First-principles data

BiTaO4 (space group P-1) by HSE06 hybrid DFT -> calculated least direct gap 4.15 eV [measured: band gap = 3.06 eV (powder, UV-vis diffuse reflectance)]
Ba2ScMoO6 (space group I4/mmm) by r2SCAN+U -> calculated least direct gap 0.71 eV
pyrophanite (MnTiO3) (space group R-3) by r2SCAN0 -> calculated least direct gap 4.92 eV, density 4.68 g/cm³, energy above competing phases -33 meV/atom [measured: density = 4.603 g/cm³ (pyrophanite (ilmenite type), from unit cell)]
YPaO4 (space group I4_1/amd) by HSE06 hybrid DFT -> calculated least direct gap 4.70 eV
Zn3Te2S (space group Cc) by HSE06 hybrid DFT -> calculated least direct gap 2.35 eV, calculated band gap with spin-orbit coupling 2.15 eV
TlAgS (space group Pnma) by HSE06 hybrid DFT -> calculated least direct gap 1.12 eV, density 7.55 g/cm³, energy above competing phases 13 meV/atom
CuSbAs2 (space group I-42d) by HSE06+D3 -> calculated least direct gap 0.06 eV, density 6.02 g/cm³, energy above competing phases 145 meV/atom
K2Se3 (space group Cmc2_1) by HSE06 hybrid DFT -> calculated least direct gap 1.61 eV, calculated band gap with spin-orbit coupling 1.48 eV
β-ZrNBr by HSE06 hybrid DFT -> calculated least direct gap 3.05 eV
Zn2Sn3O8 (space group P4_332) by HSE06 hybrid DFT -> calculated least direct gap 3.65 eV, density 6.26 g/cm³, energy above competing phases 33 meV/atom
CsTbZnSe3 (space group Cmcm) by HSE06 hybrid DFT (remark: 4f levels left out) -> calculated least direct gap 3.06 eV
ordered Mg0.5Cd0.5SnAs2 (space group I-4) by HSE06 hybrid DFT -> calculated least direct gap 0.84 eV
Cu2HgSnTe2S2 (space group C2) by HSE06 hybrid DFT -> calculated least direct gap 0.56 eV, calculated band gap with spin-orbit coupling 0.47 eV
Chinese purple (BaCuSi2O6) (space group I4_1/acd) by r2SCAN meta-GGA -> calculated least direct gap 1.97 eV
AgCuHgSnSe4 (space group I-4) by r2SCANh -> calculated least direct gap 0.23 eV, density 6.39 g/cm³, energy above competing phases 1 meV/atom
cubic perovskite BaTiO3 by HSE06 hybrid DFT -> calculated least direct gap 3.31 eV, calculated band gap with spin-orbit coupling 3.23 eV [measured: band gap = 3.41 eV (thermal gap from high-temperature equilibrium conductivity (above 600 C), conductivity minimum vs PO2)]
LiTlSe (space group P4/nmm) by r2SCAN meta-GGA -> calculated least direct gap 1.06 eV
CdSc2O4 (space group Fd-3m) by HSE06 hybrid DFT -> calculated least direct gap 4.49 eV, calculated band gap with spin-orbit coupling 4.48 eV
KInSb4 (space group Pnma) by HSE06 hybrid DFT -> calculated least direct gap 0.73 eV, calculated band gap with spin-orbit coupling 0.58 eV
Ce2Ag5CdTe6 (space group P1) by r2SCAN+rVV10 -> calculated least direct gap 0.20 eV
BaYCuS3 (space group Cmcm) by HSE06 hybrid DFT -> calculated least direct gap 2.40 eV, calculated band gap with spin-orbit coupling 2.14 eV, density 4.61 g/cm³, energy above competing phases -58 meV/atom
Ba2YInTe5 (space group Cmc21) by r2SCAN+rVV10 -> calculated least direct gap 1.06 eV [measured: band gap = 1.36 eV (powder, diffuse reflectance)]
AuInTe2 (space group I-42m) by r2SCAN+rVV10 -> calculated least direct gap 1.47 eV, calculated band gap with spin-orbit coupling 1.33 eV
Zn2Ge2AsP3 (space group C2) by r2SCANh -> calculated least direct gap 2.01 eV, calculated band gap with spin-orbit coupling 1.82 eV, density 4.51 g/cm³, energy above competing phases 4 meV/atom